Calculated properties

crystal & symmetry & case & method & volume [Å³ per atom] & measured \\
\hline
HfTi2VO8 & Pm, no. 6 & - & DFT-PBEsol & 10.7 & - \\
Hf2AgCd & P4mm & +3% biaxial strain in the (001) plane & SCAN & 20.3 & - \\
Y2NAs & P3m1, no. 156 & - & BLYP & 25.9 & - \\
BaPbTiSnO6 & P42/mmc, no. 131 & uniaxial [001] strain of -1.6% & DFT-PBE & 13.4 & - \\
TiS2 & P-3m1 & - & r2SCAN+rVV10 & 19.3 & volume 18.96 Å³/atom (diffraction) \\
Ba2RuTaO6 & P4/mmm & - & MACE-MPA-0 (machine-learned potential) & 14.0 & - \\
CoCuAl2 & P4/mmm & -1.5% uniaxial strain along [001] & DFT-PBE & 12.5 & - \\
ordered W0.75Mo0.25Si2 & Cmmm, no. 65 & under biaxial strain of -0.5% in the (100) plane & DFT-r2SCAN & 13.3 & - \\